Computed values

MACE-MPA-0 (machine-learned potential) predicts that Na2SnCSbO7 in P21/m has a softest optical mode frequency at q = 0 (negative if unstable) of -47.16 cm^-1.
DFT-PBEsol gives GaAl2N3 in P3m1, No. 156 (ε_[0001] = +2%, uniaxial) a softest optical mode frequency at q = 0 (negative if unstable) of 144.0 cm^-1, a mean high-frequency relative permittivity of 5.032, a static refractive index n(0) averaged over directions of 2.243 and an optical anisotropy Δn (ne − no) of 0.021. Measurements on GaAl2N3 (alloy, P63mc) find a refractive index of 2.174 (film, in the basal plane, prism coupling at 632.8 nm).
DFT-PBE predicts that NaAuClBr in R3m (on the lattice of NaAgClBr) has a softest optical mode frequency at q = 0 (negative if unstable) of -52.64 cm^-1.
PET-MAD-S 1.6 (machine-learned potential) predicts that BaPtSi3 in I4mm, No. 107 (ε_[001] = -1.5%, uniaxial) has a softest optical mode frequency at q = 0 (negative if unstable) of 116.2 cm^-1.
PET-OMat-S (machine-learned potential) gives Ta4CN in P-3 a softest optical mode frequency at q = 0 (negative if unstable) of 76.60 cm^-1.
SevenNet-l3i5 (machine-learned potential) predicts that VFe2Al in Fm-3m has a softest optical mode frequency at q = 0 (negative if unstable) of 206.1 cm^-1.
DFT-PBEsol predicts that a 2D form of Sc2Se2Te (in-plane strain: +2.4%, biaxial) has a softest optical mode frequency at q = 0 (negative if unstable) of 58.52 cm^-1.
PET-OMat-S+D3(BJ) (machine-learned potential) predicts that Na2HCl in R-3m, No. 166 (+0.5% (10-10) biaxial strain) has a softest optical mode frequency at q = 0 (negative if unstable) of 134.9 cm^-1.
DFT-PBEsol predicts that LaNi2P2 in I4/mmm, No. 139 has a softest optical mode frequency at q = 0 (negative if unstable) of 97.90 cm^-1.
MACE-MPA-0+D3(BJ) (machine-learned potential) predicts that Sn3S4Se2 in P3m1, No. 156 has a softest optical mode frequency at q = 0 (negative if unstable) of 19.94 cm^-1.
DFT-PBEsol predicts that t-ZrO2 (uniaxial ε_[100] = +1.6%, ε⊥ = 0) has a softest optical mode frequency at q = 0 (negative if unstable) of 67.91 cm^-1, a mean high-frequency relative permittivity of 5.598 and a static refractive index n(0) averaged over directions of 2.366. When ZrO2 (tetragonal, P42/nmc) is measured, the refractive index is 2.05 (film, visible region, approximate). When unstrained ZrO2 (tetragonal, P42/nmc) is measured, the electronic permittivity is 4.9 (average over directions).
DFT-PBE predicts that GaBPSb in R3m, No. 160 has a softest optical mode frequency at q = 0 (negative if unstable) of 84.70 cm^-1.
DFT (LDA) predicts that NaLiTe in P4/nmm, No. 129 has a softest optical mode frequency at q = 0 (negative if unstable) of 72.45 cm^-1.
PET-OMat-S (machine-learned potential) predicts that AlB4N4P in R3m has a softest optical mode frequency at q = 0 (negative if unstable) of 153.5 cm^-1.
DFT-PBE predicts that GaAlP2 in R3m, No. 160 (-3% (0001) biaxial strain) has a softest optical mode frequency at q = 0 (negative if unstable) of 80.47 cm^-1.
DFT-PBEsol gives InSb in Pa-3 a softest optical mode frequency at q = 0 (negative if unstable) of 35.71 cm^-1.
DFT-PBEsol predicts that ZrHfO4 in P4/mmm, No. 123 has a softest optical mode frequency at q = 0 (negative if unstable) of -212.8 cm^-1.
DFT-PBEsol predicts that GeSi5 in I-4m2, No. 119 has a softest optical mode frequency at q = 0 (negative if unstable) of 106.4 cm^-1.
PET-OMat-S (machine-learned potential) predicts that Al2SbAs in P-4m2, No. 115 has a softest optical mode frequency at q = 0 (negative if unstable) of 78.00 cm^-1.
MEAM (force field) gives hcp Mg in P63/mmc (+1.5% biaxial strain in the (10-10) plane) a softest optical mode frequency at q = 0 (negative if unstable) of 131.0 cm^-1.
GFN1-xTB (tight binding) predicts that PbSi3C4 in P3m1, No. 156 (ε_[11-20] = +1.5%, uniaxial) has a softest optical mode frequency at q = 0 (negative if unstable) of 91.40 cm^-1.
DFT-PBE predicts that WO3 in Pm-3m, No. 221 (ε_biax = +1% in the (001) plane, all other strains zero) has a softest optical mode frequency at q = 0 (negative if unstable) of -325.8 cm^-1.
r2SCAN+D3(BJ) gives cubic SrTiO3 (ε_[001] = +3%, uniaxial) a softest optical mode frequency at q = 0 (negative if unstable) of -216.0 cm^-1.
SevenNet-l3i5 (machine-learned potential) predicts that Sc3TiO6 in P-62m, No. 189 has a softest optical mode frequency at q = 0 (negative if unstable) of 150.8 cm^-1.